{"formula": "calcite-type scandium borate", "xc": "r2SCAN meta-GGA", "calculated energy gap [eV]": 4.8}
{"formula": "PtCoO2 delafossite", "case": "at a pressure of 6 GPa", "xc": "GGA-PBEsol", "calculated energy gap [eV]": 0.0, "experimental value": "PtCoO2 (delafossite 3R, R-3m) at ambient pressure: band gap = 0 eV (metallic, no gap)"}
{"formula": "SnSiGe2", "sg": "P-4m2, tetragonal", "xc": "HSE06 hybrid DFT", "remark": "doubtful: the step to a band edge, which was taken from another method's bands, may not hold here", "calculated energy gap [eV]": 0.7}
{"formula": "La2YAl3O9", "sg": "Cmmm, orthorhombic", "xc": "mBJ", "calculated energy gap [eV]": 4.0}
{"formula": "Ba2SnTiO6", "sg": "Fm-3m, cubic", "case": "uniaxial strain ε = +1% along [001]", "xc": "WC", "calculated energy gap [eV]": 2.7}
{"formula": "Ge2ZrSnO6", "sg": "R3m, rhombohedral", "case": "+2% biaxial (10-10) strain at constant perpendicular cell length", "xc": "B3LYP", "calculated energy gap [eV]": 3.8}
{"formula": "WMoSe4", "case": "freestanding sheet, uniaxial strain of +2.4% parallel to the shortest primitive vector", "xc": "PW91", "calculated energy gap [eV]": 1.5}
{"formula": "GaAl3As3Sb", "sg": "R3m, rhombohedral", "xc": "HSE06 hybrid DFT", "calculated energy gap [eV]": 1.0}
{"formula": "HfZrO4", "sg": "Pmmn", "xc": "HSE06@PBE", "calculated energy gap [eV]": 6.2}
{"formula": "CuIn2SbS2", "sg": "I-4m2, tetragonal", "xc": "GGA-PBE", "calculated energy gap [eV]": 0.0}
{"formula": "WMo3S8", "sg": "Pmm2, orthorhombic", "case": "-2% (010) biaxial strain", "xc": "PBE+D3(BJ)", "calculated energy gap [eV]": 0.8}
{"formula": "Al3B4N6P", "sg": "Imm2", "case": "+2% biaxial strain in the (100) plane", "xc": "GGA-PBE", "calculated energy gap [eV]": 0.0}
{"formula": "KNa2SbBr6", "sg": "P4/m, tetragonal", "xc": "PBE+D3(BJ)", "calculated energy gap [eV]": 0.6}
{"formula": "NaSbOSe", "sg": "R3m, rhombohedral", "xc": "HSE06 hybrid DFT", "calculated energy gap [eV]": 2.0}
{"formula": "ZrS2", "sg": "Pca21", "case": "+0.75% uniaxial strain along [100]", "xc": "GGA-PBEsol", "calculated energy gap [eV]": 0.8, "experimental value": "ZrS2 (P-3m1): band gap = 1.68 eV (n-type)"}
{"formula": "Mo3Ru3P2", "sg": "Pm", "case": "at 4 GPa", "xc": "r2SCAN meta-GGA", "calculated energy gap [eV]": 0.0}
{"formula": "Mn2Cu2GeSb", "sg": "Pmm2, orthorhombic", "xc": "GGA-PBEsol", "calculated energy gap [eV]": 0.0}
{"formula": "Sr2ZrHfO6", "sg": "P4mm, tetragonal", "xc": "GGA-PBE", "calculated energy gap [eV]": 3.4}
{"formula": "SbGa3Al2N6", "sg": "Cm, monoclinic", "xc": "HSE06@PBE", "calculated energy gap [eV]": 1.0}
{"formula": "GaAlPSb", "sg": "P3m1", "xc": "PW91", "calculated energy gap [eV]": 0.0}
{"formula": "CdHg4S5", "sg": "R3m", "case": "-2.4% biaxial strain in the (0001) plane", "xc": "GGA-PBEsol", "calculated energy gap [eV]": 0.0}
{"formula": "In2SeS", "sg": "R3m, rhombohedral", "case": "+2.25% (0001) biaxial strain", "xc": "HSE06@PBE", "calculated energy gap [eV]": 0.4}
{"formula": "KSb2", "sg": "Fd-3m", "xc": "GGA-PBEsol", "calculated energy gap [eV]": 0.0}
{"formula": "HfZr4CN4", "sg": "R3m, rhombohedral", "case": "+3% biaxial (0001) strain at constant perpendicular cell length", "xc": "optB86b-vdW", "calculated energy gap [eV]": 0.0}